Computed values

BaAl2ZrO6 (No. 123), at 5 GPa / DFT-PBEsol / a-axis length 3.716 Å / c-axis lattice parameter 7.396 Å / mass per unit volume 6.153 g cm⁻³ / mean nearest-neighbour distance 1.984 Å / shortest O nearest-neighbour distance 1.798 Å / first-shell O bond distance (max.) 1.900 Å
indium trifluoride (No. 221), on the lattice of ScF3 / DFT-PBE / νH 0.370
trigonal elemental selenium (No. 152) / optB88-vdW (remark: doubtful: it relaxed to a cell whose proportions differ from the given one's by over 8%) / C33 86.13 GPa / C44 28.52 GPa / νH 0.245 / polycrystalline longitudinal sound velocity 2.973 km/s / S-wave velocity of the polycrystalline material 1.728 km/s / Debye temperature (elastic) 192.2 K; vs lab value: C33 = 74.1 GPa (hexagonal, single crystal, 300 K), C44 = 18.3 GPa (at room temperature, on a single crystal), Poisson's ratio = 0.27 (trigonal, isotropic value calculated from elastic data), longitudinal speed of sound = 3350 m/s (293 K), Debye temperature = 151.7 K (0 to 4.5 K, calorimetric); Se (amorphous): transverse speed of sound = 0.96 km/s (290 K)
Pd3Ni3GeSi2 (No. 174), -3% biaxial strain in the (0001) plane / DFT-PBEsol / a-axis length 5.965 Å / c-axis lattice parameter 3.623 Å / mass per unit volume 9.284 g cm⁻³ / mean nearest-neighbour distance 2.331 Å / shortest Ni nearest-neighbour distance 2.280 Å / first-shell Ni bond distance (max.) 2.333 Å
rutile TiO2 (P42/mnm), +0.5% biaxial strain in the (001) plane / DFT-PBE / calculated minimum direct band gap 1.891 eV; vs lab value: unstrained TiO2 (rutile, P42/mnm): smallest direct gap = 3.2 eV
orthorhombic perovskite strontium zirconium trioxide (No. 62), -2% uniaxial strain along [010] / rigid-ion Morse (force field) / E_strain 5.186 meV/atom / uniaxial stress (tension positive) -6.056 GPa
CdHgSSe (No. 156) / Stillinger-Weber (force field) (remark: without LO-TO splitting) / ω_max(Γ) 357 1/cm
thortveitite-type dimanganese diphosphate / hybrid DFT (HSE06) / magnetic moment 0.91 Bohr magnetons per atom
barium dicarbide (No. 166) / DFT (r2SCAN) / atomic volume 19.6 A^3/atom
Ag2CuPb (Pmn21) / DFT-PBEsol / enthalpy of formation 0.14 eV atom⁻¹
In3GaSe2S2 (No. 156), -1.5% biaxial strain in the (0001) plane / PBE+D3(BJ) / strain component in the direction normal to (0001) 0.904 %
In2AlP3 (No. 164), P3m1 order with 17% unlike pairs / PET-OMAD-S (machine-learned potential) / atomic volume 18.8 A^3/atom
2H-gold / optB88-vdW (remark: without LO-TO splitting) / ω_max(Γ) 144 1/cm
barium selenate (No. 216) / MACE-MPA-0 (machine-learned potential) / atomic volume 18.7 A^3/atom; vs lab value: BaSeO4 (Pnma): volume = 15.63 Å³/atom (293 K, diffraction)
SnSi3Ge4 (P-43m), +2% biaxial strain in the (001) plane / DFT-PBEsol (remark: doubtful: the gap is so narrow that the bands may be crossed or inverted) / calculated bandgap energy 0.06 eV
InGa2P3 (P63mc) / DFT (r2SCAN) / atomic volume 22.0 A^3/atom
TiSe2 (P42/nmc) / DFT-PBEsol / mass per unit volume 5.530 g cm⁻³ / mean nearest-neighbour distance 2.548 Å / a-axis length 4.405 Å / c-axis lattice parameter 6.369 Å / mean distance between the titanium site and the 8 closest atoms 2.730 Å; vs lab value: TiSe2 (hexagonal, P-3m1): density = 5.26 g/cm³
ZnSe (P63mc) / PET-MAD-S 1.6+D3(BJ) (machine-learned potential) / atomic volume 22.3 A^3/atom; vs lab value: ZnSe (F-43m): volume = 22.55 Å³/atom (diffraction)
Sr2CaF6 (No. 71), at 5 GPa / DFT-PBEsol / low-frequency dielectric constant 6.8
rock-salt cadmium(II) selenide / PET-OMat-S (machine-learned potential) / atomic volume 23.7 A^3/atom; vs lab value: CdSe (P63mc): volume = 28.05 Å³/atom (diffraction)
Nb7Cu6 (No. 166) / DFT-PBEsol / DOS within ~0.4 eV of EF 0.835 states/eV per atom
ordered Mg0.5Zn0.5O (No. 8) / SevenNet-l3i5+D3(BJ) (machine-learned potential) / atomic volume 12.0 A^3/atom
ordered Mg2Sn0.5Ge0.5 (No. 123) / DFT (r2SCAN) / arithmetic mean of the Voigt and Reuss shear moduli 41.37 GPa / VRH Young's modulus 97.75 GPa / C11 107.4 GPa / C12 19.86 GPa / C13 25.26 GPa
HgZn3Te4 (P3m1) / DFT-PBEsol / C13 28.35 GPa / C33 93.71 GPa / C44 16.74 GPa / νH 0.314 / polycrystalline longitudinal sound velocity 3.415 km/s / S-wave velocity of the polycrystalline material 1.778 km/s